Simulation summary

LDA run on PbSnBr6 [R3], sheet, 1 layer finished: cleaving energy = 0.24 J m⁻²
PBE+D3(BJ) run on MgSn3O4 [Pmm2], sheet, 1 layer finished: formation enthalpy = -1.46 eV/atom
r2SCAN+rVV10 run on Hf2NbN3 [Cmcm], (001) surface, 4.5 Å film finished: D(E) averaged from about 0.2 eV below to about 0.2 eV above E_F = 0.434 states/eV per atom
HSE06 run on CrSBr, sheet finished: valence band maximum below the vacuum level = 6.91 eV
PBEsol run on YCrO3 [Pnma], (100) surface, 5.5 Å film (remark: not the ground state) finished: maximum local spin moment = 2.191 μB
PBE+D3(BJ) run on orthorhombic titanium(III) oxide chloride [Pmmn, no. 59], ultrathin sheet, 2 layers (remark: doubtful) finished: cleaving energy = 0.33 J m⁻²
LDA run on TiSnS4 [C2/m] finished: formation enthalpy = -1.00 eV/atom
r2SCAN run on α-quartz germanium(IV) oxide (0001) surface, 9.5 Å film finished: electron affinity χ = 4.42 eV
PBEsol run on cubic Ti3CrN4 [Pm-3m, no. 221], Cl atom occupying a N lattice site (ClN) (next to 6 Ti), 12.5% Cl finished: D(E) averaged from about 0.4 eV below to about 0.4 eV above E_F = 0.293 states/eV per atom, spin polarization near the Fermi level = -1.07 %, net μ_spin per cell = 5.377 μB, maximum local spin moment = 2.276 μB
PBE run on WMo2N3 [P-6m2], (11-20) surface, 5.7 Å film finished: WF = 4.35 eV
PBE run on orthorhombic Na2In3Sn2Pb [Pmmm, no. 47] finished: mean nearest-neighbour (NN) distance of tin for a coordination number of 12 = 3.376 Å
PBEsol run on orthorhombic GeSiO4 (110) surface [C2221, no. 20], 10.0 Å film finished: ⟨d_NN⟩ = 1.663 Å, slab thickness between the outermost nuclei = 6.519 Å, smallest interatomic separation = 1.623 Å
HSE06@PBE run on hexagonal Na3Sb [P63/mmc], Bi substituting for Sb, 1 in 6 finished: computed largest energy gap near the Fermi level = 0.890 eV, computed highest occupied to lowest unoccupied eigenvalue gap = 0.890 eV; vs experiment: Na3Sb (hexagonal, P63/mmc): band gap = 1.1 eV (n-type photocathode)
r2SCAN+D3(BJ) run on hexagonal gallium monosulfide, ultrathin sheet, 3 layers finished: valence band maximum below the vacuum level = 6.11 eV; vs experiment: GaS (P63/mmc): ionisation energy = 6.5 eV
rev-vdW-DF2 run on Mo2S3Se [P21/m], sheet, 1 layer (remark: doubtful) finished: electron affinity χ = 4.50 eV
PBE+D3(BJ) run on zinc-blende ZnTe (110) surface, 10.9 Å film finished: electron affinity χ = 3.59 eV; vs experiment: ZnTe (F-43m): electron affinity = 3.53 eV
PBEsol run on rhombohedral BaPbH6 (11-20) surface [R-3m, no. 166], 3.6 Å film finished: slab thickness between the outermost nuclei = 2.604 Å, smallest interatomic separation = 1.926 Å
PBE run on Ga3Al2As5 [Cm], Te substituting for As (site 4 of 5), 1 in 15 finished: a = 7.116 Å, cell length b = 4.113 Å, unit-cell edge length c = 16.84 Å, average distance from the impurity site to the 4 nearest atoms = 2.726 Å, atomic volume change ΔΩ/Ω_0 = 2.564 %
RPBE run on hexagonal TaNbC2 (11-20) surface [P-6m2, no. 187], 9.1 Å film finished: WF = 3.43 eV
PBE run on corundum-type diindium trisulfide (10-11) surface, 5.5 Å film finished: E_surf = 0.27 J m⁻²
PBE run on tetragonal CoAu (110) surface [P4/mmm, no. 123], 7.8 Å film finished: WF = 4.87 eV
PBEsol+D3(BJ) run on tetragonal Li2CaSi (110) surface [P4/mmm, no. 123], 10.0 Å film (remark: doubtful: it includes the strain energy of another functional's geometry) finished: E_surf = 0.74 J m⁻²
LDA run on NaYO2 [R-3m], (11-20) surface, 3.4 Å film finished: computed bandgap energy = 2.67 eV
r2SCAN run on hexagonal SrAuAs [P63/mmc, no. 194] finished: computed bandgap energy = 0.00 eV
r2SCAN run on cubic Co4AlSiO8 [F-43m, no. 216] finished: computed bandgap energy = 0.00 eV
PET-OMat-S (machine-learned potential) run on NiCoSi4 [R-3m], Au substituting for Ni, 1 in 4 finished: substitution energy = 2.03 eV
RPBE run on triclinic Si6Ge3CSn2 [P1, no. 1], Sb atom occupying a Ge lattice site (SbGe) (next to 1 Ge, 1 Si and 2 Sn), 1 in 12 finished: computed highest occupied to lowest unoccupied eigenvalue gap = 0.000 eV
PBEsol run on Bi2InSbTe6, ultrathin sheet finished: a = 4.286 Å, cell length b = 7.428 Å, distance between the outermost atomic planes = 7.367 Å
PBEsol run on rhombohedral In5N2As3 [R3m, no. 160] finished: a = 3.961 Å, unit-cell edge length c = 49.98 Å, mass density = 6.066 g/cm³, ⟨d_NN⟩ = 2.353 Å, smallest interatomic separation = 2.153 Å
SCAN run on Pb2ZrTiO6 [Pm], neutral O vacancy (next to 1 Zr), 30-atom cell, from the pure elements (remark: doubtful: it includes the strain energy of another functional's geometry) finished: formation enthalpy = 5.44 eV
r2SCAN run on monoclinic Ta5NbN3 [Cm, no. 8] finished: a = 5.287 Å, cell length b = 9.175 Å, unit-cell edge length c = 4.939 Å
PBEsol run on LaPd2Ge2 [I4/mmm] finished: D(E) averaged from about 0.2 eV below to about 0.2 eV above E_F = 0.556 states/eV per atom